First-principles data

Compound  Space group  Case  Theory  Remark  Result  experiment
V<sub>2</sub>Se<sub>3</sub>SH<sub>2</sub>  R3m, rhombohedral  -  HSE06+D3  -  atomic volume 14 Å3/atom  -
TiSn3S4Te4  C2  -  PBEsol+DMFT  -  largest persistent d-electron local moment in the paramagnet 0.070 Bohr magnetons; largest equal-time local magnetic moment of any d shell 1.469 Bohr magnetons; quasiparticle mass enhancement 1/Z 1.025  -
Y<sub>3</sub>SiN  Pm-3m, cubic  -  PBEsol  doubtful  formation energy from the elements -1.1 eV atom⁻¹  -
As<sub>4</sub>Te<sub>3</sub>  R-3m, rhombohedral  +0.8% biaxial strain in the (0001) plane  r2SCAN  -  lattice strain Δd/d<sub>0</sub> of the (0001) planes -1.505 %  -
ScInGaCoO6  R3  -  r2SCAN  -  density 6.053 g/cm^3; average nearest-neighbour interatomic distance 1.960 Å; lattice parameter a 5.123 Å; unit-cell edge length c 13.92 Å; mean Co-site bond distance (CN = 6) 1.930 Å  -
In<sub>3</sub>Ga<sub>4</sub>Sb<sub>4</sub>As<sub>3</sub>  R3m, rhombohedral  +3.6% biaxial strain in the (0001) plane, other dimensions held  HSE06  -  theoretical band gap E<sub>g</sub> 0.0 eV  -
CoRuSb<sub>2</sub>  P2<sub>1</sub>/m, monoclinic  -  r2SCAN  -  formation energy from the elements -0.1 eV atom⁻¹  -
SrCuSeF  P4/nmm, tetragonal  on the lattice of SrCuSF  evGW@r2SCAN  -  theoretical minimum direct energy gap 3.309 eV  SrCuSeF (P4/nmm): optical gap 2.8 eV (at an unstated temperature, by optical transmission, on a film)
Hf<sub>4</sub>Zn<sub>2</sub>Sn<sub>5</sub>  P2/m, monoclinic  -  SevenNet-l3i5 (machine-learned potential)  -  bulk elastic modulus 76 GPa  -
Ta2NbIr3Ga3  Amm2  Amm2 order with 0% unlike pairs  r2SCAN  -  atomic volume 15 Å3/atom  -
NiAu2Sn4  R-3m  -  r2SCAN  -  atomic volume 22 Å3/atom  -
Ca2MnGeSi2  Fddd  -  PBE  -  formation energy from the elements -0.3 eV atom⁻¹  -
ZnTiGa<sub>2</sub>  P4/mmm, tetragonal  -  HSE06  -  bulk elastic modulus 114 GPa  -
PdCo<sub>2</sub>PtGe<sub>2</sub>  Amm2, orthorhombic  at 4.5 GPa  PBEsol  -  atomic volume 13 Å3/atom  -
PuGa<sub>2</sub>  P6/mmm, hexagonal  -  PBEsol  doubtful: the average over energy may be far from the value at the Fermi level itself, and can even change the other way  electronic density of states near the Fermi level (within about 0.2 eV) 2.034 states/eV per atom  -
SeS  C2, monoclinic  -  r2SCAN-L  -  direction-averaged hole mass m<sub>h</sub> (harmonic mean) 0.986 m_e  -
AgSbAs  P2<sub>1</sub>3, cubic  at 1 GPa  PBEsol  -  electronic density of states near the Fermi level (within about 0.4 eV) 0.433 states/eV per atom  -
Ba3CaCo2O8  P-3m1  -  MACE-MPA-0 (machine-learned potential)  not the ground state  lowest zone-center optical phonon frequency (negative if imaginary) -98.59 1/cm  -
ordered PtSe<sub>1.2</sub>Te<sub>0.8</sub>  P-3m1, trigonal  -  rVV10  -  C<sub>33</sub> 49.31 GPa; C<sub>44</sub> 28.32 GPa; Voigt-Reuss-Hill Poisson ratio ν<sub>VRH</sub> 0.272  -
Zr3ReAl3Si2  P-62m  -  SevenNet-l3i5 (machine-learned potential)  -  C<sub>44</sub> 55.14 GPa; Voigt-Reuss-Hill Poisson ratio ν<sub>VRH</sub> 0.359; aggregate compressional wave velocity V<sub>P</sub> 5.511 km/s; polycrystalline shear wave velocity 2.587 km/s; Θ<sub>D</sub> (elastic) 334.3 K  -
LuPd<sub>3</sub>  Pm-3m, cubic  -  r2SCAN  -  density 12.30 g/cm^3; average nearest-neighbour interatomic distance 2.868 Å; lattice parameter a 4.056 Å; mean Lu-site bond distance (CN = 12) 2.868 Å  a = 4.029 Å (diffraction)
LiZrRhSi  F-43m, cubic  -  LDA  -  bulk elastic modulus 167 GPa  -
Al<sub>4</sub>SnSiTe<sub>2</sub>  I-4, tetragonal  -1% biaxial strain in the (001) plane  PBEsol  -  atomic volume 28 Å3/atom  -
CoP<sub>2</sub>  Pa-3, cubic  -  PET-OMat-S (machine-learned potential)  -  lowest zone-center optical phonon frequency (negative if imaginary) 63.96 1/cm  -